DFT-PBEsol gives tetragonal V-Ni compound VNi [I4<sub>1</sub>/amd] a net magnetic moment μ of 0.5 Bohr magnetons per atom. SevenNet-0 (machine-learned potential) predicts that cubic Y-Tl compound Y<sub>3</sub>Tl [Pm-3m] (+0.75% equibiaxial strain in (111)) (remark: without LO-TO splitting) has a highest phonon wavenumber at q = 0 (without LO–TO splitting) of 125 cm⁻¹. DFT-PBEsol gives monoclinic RbNaZnS<sub>2</sub> (rubidium sodium zinc sulfide) [C2/c] a hole effective mass m<sub>h</sub>* harmonically averaged over directions of 0.881 m0. DFT-PBEsol predicts that NiIrGe2 [P21/c] (-1.5% biaxial strain in the (001) plane) has a volume per atom of 14 A^3/atom. When unstrained Nb3Au2 (I4/mmm) is measured, a = 3.38, c = 15.18 Å (diffraction). DFT (r2SCAN) gives tetragonal Nb-Au compound Nb<sub>3</sub>Au<sub>2</sub> [I4/mmm] (+0.5% equibiaxial strain in (001)) a unit-cell parameter a of 3.417 Å, a cell parameter along the c axis of 15.21 Å, a volumetric mass density of 12.58 g cm⁻³, a mean nearest-neighbour (NN) spacing of 2.849 Å, a shortest bond length from Au to its first coordination sphere of 2.847 Å and a first-shell Au bond distance (max.) of 3.417 Å. DFT (r2SCAN) predicts that monoclinic LiTlO (lithium thallium oxide) [C2/m] (remark: doubtful) has a conduction-band effective mass of 0.37 m0. DFT (r2SCAN) gives tetragonal Ca<sub>2</sub>Cu<sub>2</sub>ZnO<sub>2</sub>S<sub>2</sub> [I4/mmm] a conduction-band effective mass of 0.26 m0. r2SCAN+D3(BJ) predicts that BNH5Br [Cmc21] has a median optical excitation energy of 10.04 eV. B1WC gives monoclinic cyanobenzene [Pc] a calculated E<sub>g</sub>^dir of 4.740 eV. DFT-PBEsol gives ZrPt5Co2 [I4/mmm] (spins ferromagnetic) a ΔH<sub>f</sub> of -0.5 eV/atom. Measurements on Bi2Te2Se (R-3m) find a = 4.307, c = 30.051 Å (tetradymite-type, ordered Te/Se layers, 300 K, hexagonal setting, powder XRD) and a density of 8.08 g/cm³ (kawazulite, calculated from X-ray cell). HSE06+D3 predicts that tetradymite-type Bi<sub>2</sub>Te<sub>2</sub>Se [R-3m] has a unit-cell parameter a of 4.290 Å, a cell parameter along the c axis of 30.67 Å, a volumetric mass density of 7.667 g cm⁻³, a mean nearest-neighbour (NN) spacing of 3.040 Å, a shortest bond length from Se to its first coordination sphere of 3.088 Å and a first-shell Se bond distance (max.) of 3.088 Å. WC predicts that tetragonal Mn-Fe-Co-Ni compound MnFeCoNi<sub>9</sub> [P4mm] (remark: doubtful: it includes the strain energy of another functional's geometry) has a ΔH<sub>f</sub> of -0.1 eV/atom. In experiments on AuI (P42/ncm), the density is 8.25 g/cm³ (293 K, pycnometry). rev-vdW-DF2 predicts that orthorhombic gold monoiodide [Cmcm] has a unit-cell parameter a of 6.726 Å, a lattice parameter b of 7.020 Å, a cell parameter along the c axis of 5.705 Å, a volumetric mass density of 7.986 g cm⁻³ and a mean nearest-neighbour (NN) spacing of 2.638 Å. MS1 predicts that Sc6MoO12 [R-3] has a ΔH<sub>f</sub> of -3.4 eV/atom. DFT-PBEsol gives Cu2CdSnSTe3 [Cm] a ΔH<sub>f</sub> of -0.2 eV/atom. DFT (r2SCAN) gives trigonal MgCd<sub>3</sub>Zn<sub>2</sub>S<sub>6</sub> (magnesium cadmium zinc sulfide) [P3m1] (-3% equibiaxial strain in (11-20)) a volume per atom of 22 A^3/atom. MS2 gives orthorhombic Ta<sub>2</sub>SnTe<sub>4</sub> (tantalum tin telluride) [Imm2] a density of states N(E) averaged over approximately E<sub>F</sub> ± 0.2 eV of 0.335 states/eV per atom. As measured, PbBi2S4 (Pnma) has a volume of 24.86 Å³/atom (diffraction). PET-MAD-S 1.6 (machine-learned potential) predicts that PbBi2S4 [Cmcm] has a volume per atom of 26 A^3/atom. HISS predicts that orthorhombic C<sub>2</sub>N<sub>2</sub>S<sub>2</sub>Se [Pnma] (+3.6% (001) biaxial strain, out-of-plane dimension fixed) has a calculated bandgap of 3.8 eV. DFT-PBEsol gives MoCu2B4 [Immm] (+0.75% uniaxial strain along [010]) a calculated bandgap of 0.0 eV. LC-ωPBE gives rhombohedral BaAl<sub>2</sub>HfO<sub>6</sub> (barium aluminum hafnium oxide) [R-3] a volume per atom of 14 A^3/atom. MACE-MPA-0 (machine-learned potential) gives monoclinic ordered ZnSe<sub>0.25</sub>Te<sub>0.5</sub>S<sub>0.25</sub> [Cm] (-0.8% strain applied along the [001] axis) a volume per atom of 26 A^3/atom. rev-vdW-DF2 gives SiTe [Cmc21] (+1.5% uniaxial strain along [001]) a ΔE vs. the undeformed cell of 1.487 meV per atom and an applied uniaxial stress (σ > 0 for tension) of 1.271 GPa. rev-vdW-DF2 gives trigonal TaW<sub>3</sub>S<sub>3</sub>Se<sub>5</sub> [P3m1] a density of states N(E) averaged over approximately E<sub>F</sub> ± 0.4 eV of 0.224 states/eV per atom. DD-r2SCANH gives Cs2PdF3I [Amm2] a calculated bandgap of 4.1 eV. PET-MAD-S 1.6+D3(BJ) (machine-learned potential) gives rhombohedral PAt<sub>3</sub> [R-3] (+1.5% equibiaxial strain in (0001)) (remark: doubtful: it relaxed to a cell whose proportions differ from the given one's by over 8%) a volume per atom of 43 A^3/atom. DFT-PBEsol predicts that tetragonal Ca-Au-Bi compound CaAuBi [P4/nmm] has a single-crystal elastic constant C33 of 81.54 GPa, a single-crystal elastic constant C44 of 6.69 GPa, a VRH Poisson's ratio of 0.378, a longitudinal sound velocity v<sub>l</sub> (polycrystalline) of 2.474 km/s, a v<sub>t</sub> (polycrystal) of 1.097 km/s and a Debye temperature derived from elastic moduli of 123.7 K. BLYP gives Zr2VSb [P4/mmm] a density of states N(E) averaged over approximately E<sub>F</sub> ± 0.2 eV of 0.788 states/eV per atom and an average Fermi velocity of 3.022 10⁵ m/s. r2SCAN+D3(BJ) predicts that monoclinic Li<sub>6</sub>H<sub>2</sub>ClF<sub>3</sub> [Cm] has a conduction-band effective mass of 0.71 m0. SOGGA11 gives tetragonal Sc-Zr-Au compound Sc<sub>3</sub>ZrAu<sub>2</sub> [P4/mmm] a density of states N(E) averaged over approximately E<sub>F</sub> ± 0.2 eV of 0.857 states/eV per atom. DFT (r2SCAN) gives trigonal Nb<sub>2</sub>Mo<sub>2</sub>CN<sub>3</sub> [P3m1] a density of states N(E) averaged over approximately E<sub>F</sub> ± 0.2 eV of 0.366 states/eV per atom. vdW-DF-C09 gives orthorhombic Sc-Fe-Co compound ScFeCo [Imma] a density of states N(E) averaged over approximately E<sub>F</sub> ± 0.2 eV of 0.922 states/eV per atom, a near-E<sub>F</sub> spin polarization of -35.18 % and a maximum local spin moment of 2.026 Bohr magnetons.